Calculated properties

zincblende ZnS(110) surface, film thickness 11.4 Å | DFT (PBEsol) | ionization potential 6.0 eV [lab value: ionisation energy 7.5 eV ((110) face, photoemission)]